Compound	Symmetry	Case	Functional	Result	experiment
rhombohedral F6LiP	R-3	(0001) biaxial strain, ε = +1%	DFT (PBE)	a 5.118 Å; unit-cell edge length c 12.76 Å; theoretical density 2.614 g/cm3; average nearest-neighbor distance ⟨dNN⟩ 1.689 Å; shortest P nearest-neighbour distance 1.633 Å; first-shell P bond distance (max.) 1.633 Å	unstrained F6LiP (R-3): density = 2.84 g/cm³; unstrained F6LiP (rhombohedral, hexagonal axes, R-3): a = 4.932, c = 12.65 Å
monoclinic ordered Ga1.5Al0.5O3	Cm	(100) biaxial strain, ε = +0.5%	PBE0@PBE	theoretical VBM–CBM gap 4.85 eV	Ga1.5Al0.5O3 (alloy, monoclinic beta, C2/m): band gap = 5.15 eV (film, XPS energy loss onset)
L12 MnPd3	Pm-3m	-	DFT (PBE)	formation enthalpy -0.21 eV/atom	-
trigonal AsIn3P2	P3m1	(0001) biaxial strain, ε = -0.75%	DFT (PBEsol)	theoretical VBM–CBM gap 0.31 eV	-